DFT (PBEsol) gives face-centered cubic Ir a volume of 14.0 Å^3/atom. In the lab, it shows a volume of 14.15 Å³/atom (diffraction).
MACE-MPA-0 (machine-learned potential) gives InAlO$_3$ (C2/m, monoclinic) a volume of 12.2 Å^3/atom.
PBE+D3(BJ) predicts that TiSnS4 (C2/m) has a volume of 20.5 Å^3/atom.
PET-OMAD-S+D3(BJ) (machine-learned potential) gives cubic AlSb a volume of 28.2 Å^3/atom. In the lab, AlSb (F-43m) shows a volume of 28.86 Å³/atom (diffraction).
DFT (r2SCAN) gives pyrite IrO$_2$ a volume of 9.7 Å^3/atom. Measurements on IrO2 (P42/mnm) find a volume of 10.68 Å³/atom (diffraction).
PBE+D3(BJ) gives HfVS4 (P2/m) a volume of 18.9 Å^3/atom.
DFT (PBE) predicts that ordered Mg$_{0.75}$Zn$_{0.25}$O (R$\bar{3}$m, rhombohedral) has a volume of 9.7 Å^3/atom.
PET-OMat-S (machine-learned potential) predicts that Sc$_2$In$_2$AlN$_5$ (C2/m, monoclinic) has a volume of 11.6 Å^3/atom.
PET-MAD-S 1.6 (machine-learned potential) predicts that GaSb (I-4m2) has a volume of 23.4 Å^3/atom.
MACE-MPA-0 (machine-learned potential) gives AlNO$_4$ (P2$_1$, monoclinic) a volume of 11.7 Å^3/atom.
DFT (PBEsol) predicts that Au$_2$AgSn (Cmcm, orthorhombic) has a volume of 18.6 Å^3/atom.
DFT (PBE) predicts that Ni$_2$B (I4/mcm, tetragonal) has a volume of 8.8 Å^3/atom. In experiments on Ni2B (I4/mcm), the volume is 8.82 Å³/atom (diffraction).
SevenNet-l3i5 (machine-learned potential) gives Tl$_2$AgTiF$_6$ (Fm$\bar{3}$m, cubic) a volume of 20.7 Å^3/atom.
RPBE gives AuCuSn$_2$ (P$\bar{3}$m1, trigonal) a volume of 22.4 Å^3/atom.
DFT (PBE) gives Mg$_2$CdZnO$_4$ (P3m1, trigonal) a volume of 13.4 Å^3/atom.
DFT (PBE) predicts that ordered Sn$_{0.75}$Ge$_{0.25}$O$_2$ (I$\bar{4}$2m, tetragonal) has a volume of 11.3 Å^3/atom.
DFT (PBEsol) predicts that In$_3$Sb$_2$As (Cmc2$_1$, orthorhombic) has a volume of 32.4 Å^3/atom.
SevenNet-l3i5 (machine-learned potential) gives ordered In$_{0.75}$Al$_{0.25}$N (Cm, monoclinic) a volume of 14.6 Å^3/atom.
DFT (PBEsol) gives In$_2$Te$_5$ (I4/m, tetragonal) a volume of 33.2 Å^3/atom. In the lab, In2Te5 (C2/c) shows a volume of 35.19 Å³/atom (diffraction).
DFT (PBE) gives TiPtGe2 (Pmc21) a volume of 17.0 Å^3/atom.
DFT (LDA) predicts that PtZnAl4 (I422) has a volume of 15.5 Å^3/atom.
DFT (PBE) gives SrSO$_3$ (P2$_1$/m, monoclinic) a volume of 14.8 Å^3/atom.
DFT (PBEsol) gives rutile VO2 (P42/mnm) (remark: doubtful) a volume of 9.6 Å^3/atom. As measured, it has a volume of 9.77 Å³/atom (diffraction).
MACE-MPA-0 (machine-learned potential) gives ordered Sn$_{0.5}$Si$_{0.5}$O$_2$ (P2$_1$, monoclinic) a volume of 18.7 Å^3/atom.
DFT (r2SCAN) gives cubic HfO$_2$ (Fm$\bar{3}$m, cubic) a volume of 10.6 Å^3/atom. Experimentally, HfO2 (Fm-3m) has a volume of 11.15 Å³/atom (diffraction).
SevenNet-0 (machine-learned potential) gives BaPd2SbBi (Pmm2) a volume of 26.2 Å^3/atom.
MACE-MPA-0 (machine-learned potential) gives MgZn$_2$O$_3$ (P31m, trigonal) a volume of 12.3 Å^3/atom.
SevenNet-0 (machine-learned potential) predicts that GeSi$_2$O$_6$ (C222, orthorhombic) has a volume of 14.9 Å^3/atom.
PBE+D3(BJ) gives ordered PtS$_{0.5}$Te$_{0.5}$ (R3m, rhombohedral) a volume of 19.6 Å^3/atom.
DFT (PBEsol) gives SiAs$_2$O$_7$ (P6$_3$/m, hexagonal) a volume of 13.1 Å^3/atom.
PET-OMat-S (machine-learned potential) gives Al$_2$NP (Pmc2$_1$, orthorhombic) a volume of 15.0 Å^3/atom.
DFT (PBE) gives InAl$_2$GaO$_6$ (R3, rhombohedral) a volume of 10.0 Å^3/atom.